Simulation summary

Within PBEsol+U, AlWO4 (aluminum tungsten oxide) [Cmmm] is found to have a largest ωLO among the polar modes of 855 cm-1. Mn2FeF6 (manganese iron fluoride) [P42/mnm] was studied in HSE06, where its clamped-ion dielectric permittivity ε(∞) equals 2.32, its refractive index equals 1.52, its n_max − n_min equals 0.021, its normal-incidence reflectance below the band gap equals 0.043 and its clamped-ion polarisability equals 8.45 Å³ per formula unit. K3Zn2F7 (potassium zinc fluoride) [I4/mmm] was studied in r2SCAN, where its V/N equals 14.4 Å3/atom. In experiments on K3Zn2F7 (I4/mmm), the volume is 14.60 Å³/atom (diffraction). Within r2SCAN, Na2MnCr2Se6 (sodium manganese chromium selenide) [C2/m] is found to have an arithmetic mean of the phonon frequencies of 164 cm-1, a Debye temperature ΘD based on the mean phonon frequency ⟨ω⟩ of 315 K, a largest frequency gap in the phonon band structure of 0 cm-1, a zero-point vibrational energy of 30.5 meV per atom and a mass-specific isochoric heat capacity at 298 K of 0.381 J g⁻¹ K⁻¹.